Q: What does r²SCAN+rVV10 give for Cd1 S4 Zn3 (space group I$\bar{4}$2m, #121) (temperature: 300)?
A: The κ$_{L}$,c(300 K) from DFT (r2SCAN) + phonon BTE is 12.04 W/m-K.

Q: What does DFT-r2SCAN give for Ag1 In1 Mg2 S4 (space group Pmn2$_{1}$, #31) (temperature: 300)?
A: The κ$_{L}$,c(300 K) from DFT (r2SCAN) + phonon BTE is 2.56 W/m-K.

Q: What does DFT-r2SCAN give for Ba4In2Te2Se5 (space group Imm2) (temperature: 300)?
A: The κ$_{L}$,c(300 K) from DFT (r2SCAN) + phonon BTE is 0.65 W/m-K.

Q: What does DFT-r2SCAN give for Mg3 Te4 Zn1 (space group I$\bar{4}$2m, #121) (temperature: 300)?
A: The κ$_{L}$,c(300 K) from DFT (r2SCAN) + phonon BTE is 11.94 W/m-K.

Q: What does DFT-r2SCAN give for Cu1 Ga3 P2 Se2 (space group Fmm2, #42) (temperature: 300)?
A: The κ$_{L}$,c(300 K) from DFT (r2SCAN) + phonon BTE is 11.81 W/m-K.

Q: What does DFT-r2SCAN give for stannite Cu$_{2}$CdSiTe$_{4}$?
A: The κ$_{L}$,c(300 K) from DFT (r2SCAN) + phonon BTE is 4.12 W/m-K.

Task: estimate the DFT-r2SCAN result for O12 Te1 Y6 (space group R$\bar{3}$, #148) (temperature: 300).
Answer: κ$_{L}$,c(300 K) from DFT (r2SCAN) + phonon BTE 7.61 W/m-K

Q: What does r²SCAN+rVV10 give for AgCdGaTe3 (space group Cc) (temperature: 300)?
A: The κ$_{L}$,c(300 K) from DFT (r2SCAN) + phonon BTE is 1.66 W/m-K.

Q: What does DFT-r2SCAN give for Hf3 O8 Sn1 (space group P$\bar{1}$, #2) (temperature: 300)?
A: The κ$_{L}$,c(300 K) from DFT (r2SCAN) + phonon BTE is 6.55 W/m-K.

Q: What does DFT-r2SCAN give for Cu1 Ga1 Hg2 S4 (space group I$\bar{4}$2m, #121) (temperature: 300)?
A: The κ$_{L}$,c(300 K) from DFT (r2SCAN) + phonon BTE is 0.66 W/m-K.

Q: What does DFT-r2SCAN give for Ca1 Nb2 O4 (space group Pbcn, #60) (temperature: 300)?
A: The κ$_{L}$,c(300 K) from DFT (r2SCAN) + phonon BTE is 22.04 W/m-K.

Task: estimate the r²SCAN+rVV10 result for sphalerite-type CdTe (temperature: 300).
Answer: κ$_{L}$,c(300 K) from DFT (r2SCAN) + phonon BTE 5.49 W/m-K
When CdTe (F-43m) is measured, the thermal conductivity is 7.5 W/(m K) (300 K).

Q: What does DFT-r2SCAN give for Mo2 Na1 O8 Sm1 (space group I$\bar{4}$, #82) (temperature: 300)?
A: The κ$_{L}$,c(300 K) from DFT (r2SCAN) + phonon BTE is 2.65 W/m-K.

Q: What does DFT-r2SCAN give for Cu2 S2 Se2 Si1 Zn1 (space group Pc, #7) (temperature: 300)?
A: The κ$_{L}$,c(300 K) from DFT (r2SCAN) + phonon BTE is 4.75 W/m-K.

Q: What does r²SCAN+rVV10 give for Be1 Cu2 Si1 Te4 (space group I$\bar{4}$, #82) (temperature: 300)?
A: The κ$_{L}$,c(300 K) from DFT (r2SCAN) + phonon BTE is 12.48 W/m-K.

Q: What does r²SCAN+rVV10 give for Be1 S4 Zn3 (space group I$\bar{4}$2m, #121) (temperature: 300)?
A: The κ$_{L}$,c(300 K) from DFT (r2SCAN) + phonon BTE is 19.73 W/m-K.

Task: estimate the DFT-r2SCAN result for As1 N1 Th1 Zn1 (space group P4/nmm, #129) (temperature: 300, grain: 20).
Answer: κ$_{L}$,c(300 K) from DFT (r2SCAN) + phonon BTE 2.27 W/m-K

Q: What does DFT-r2SCAN give for O7 Sm2 Sn2 (space group Fd$\bar{3}$m, #227) (temperature: 300)?
A: The κ$_{L}$,c(300 K) from DFT (r2SCAN) + phonon BTE is 5.08 W/m-K.

Q: What does DFT-r2SCAN give for La1 S3 Sc1 (space group Pnma, #62) (temperature: 300)?
A: The κ$_{L}$,c(300 K) from DFT (r2SCAN) + phonon BTE is 2.08 W/m-K.

Task: estimate the DFT-r2SCAN result for O11 Sb4 Sr1 (space group P6$_{3}$22, #182) (temperature: 300).
Answer: κ$_{L}$,c(300 K) from DFT (r2SCAN) + phonon BTE 11.04 W/m-K

Task: estimate the r²SCAN+rVV10 result for MgTeO4 (space group P21/c) (temperature: 300).
Answer: κ$_{L}$,c(300 K) from DFT (r2SCAN) + phonon BTE 26.15 W/m-K

Task: estimate the DFT-r2SCAN result for Ga2Te3 (space group Cc) (temperature: 300, grain: 1).
Answer: κ$_{L}$,c(300 K) from DFT (r2SCAN) + phonon BTE 3.76 W/m-K
As measured, Ga2Te3 (F-43m) has a thermal conductivity of 0.5 W/(m K) (lowest value, nearly temperature independent).

Q: What does r²SCAN+rVV10 give for Cd5 O1 S4 (space group I$\bar{4}$, #82) (temperature: 300)?
A: The κ$_{L}$,c(300 K) from DFT (r2SCAN) + phonon BTE is 4.24 W/m-K.

Q: What does DFT-r2SCAN give for Cd1 Mg1 S1 Se1 (space group Pna2$_{1}$, #33) (temperature: 300)?
A: The κ$_{L}$,c(300 K) from DFT (r2SCAN) + phonon BTE is 5.62 W/m-K.